crystal	symmetry	case	measured	method	remark	result
C1 Ge4 Si1	I4̄m2, tetragonal	pressure: 3 GPa	-	PBEsol+D3	-	cell volume per atom 17.8 Å³ per atom
Ge3 Rh1 Sr1	I4mm, tetragonal	pressure: 7.5 GPa	-	r2SCAN meta-GGA	-	lattice parameter a 4.343 Å; unit-cell edge length c 9.931 Å; volumetric mass density 7.239 g/cc; mean NN distance 2.560 Å; shortest bond length from Ge to its first coordination sphere 2.377 Å; longest Ge bond length in the first coordination shell 2.653 Å
α-quartz silicon dioxide	-	pressure: 4 GPa	SiO2 (quartz, P3121) at ambient pressure: band gap 9.0 eV (approximate)	HSE06 hybrid DFT	-	calculated VBM–CBM gap 8.11 eV
Lu2 N1 S1	R3m, rhombohedral	-	-	HSE06 hybrid DFT	-	cell volume per atom 16.5 Å³ per atom
Cd1 Cu1 Mg1	P4/nmm, tetragonal	-	-	PET-MAD-S 1.6 (machine-learned potential)	-	G_Hill 23.34 GPa; VRH Young's modulus 62.28 GPa; elastic stiffness constant C11 89.36 GPa; elastic stiffness constant C12 58.91 GPa; elastic stiffness constant C13 55.51 GPa; elastic stiffness constant C33 62.53 GPa
Ir1 Mo1 Rh1 W1	Pmmm, orthorhombic	-	-	rev-vdW-DF2	doubtful: it includes the strain energy of another functional's geometry	E_f -0.24 eV per atom
Au2HPS4	P1	+2% biaxial strain in the (001) plane	-	DFT (PBEsol)	-	calculated lowest direct bandgap 1.768 eV
33R-carborundum	-	biaxially strained by +1% in the (112̄0) plane, cell otherwise fixed	unstrained SiC (cubic, F-43m): smallest direct gap 6.0 eV (300 K)	DD-r2SCANH	-	calculated lowest direct bandgap 4.362 eV
L12 ZnPt₃	-	-	volume 14.75 Å³/atom (diffraction)	DFT (PBEsol)	-	cell volume per atom 14.6 Å³ per atom
S3 Se1 Sn2	Ima2, orthorhombic	(001) biaxial strain, ε = -3%	-	HISS	-	calculated lowest direct bandgap 1.569 eV
Hf1 O8 Sn2 Zr1	C2, monoclinic	-	-	r2SCAN meta-GGA	-	electron band mass 0.46 m_e
Al3 Ga1 N5 Y1	Imm2, orthorhombic	-	-	revTPSS	-	harmonic average of the effective mass of holes over crystal directions 1.196 m_e